Calculated properties

We ran LDA on AgNO<sub>3</sub> (space group R-3c, rhombohedral) and found that its volume is 11.8 Å³/atom. Experiment gives AgNO3 (Pbca) a volume of 12.97 Å³/atom (diffraction).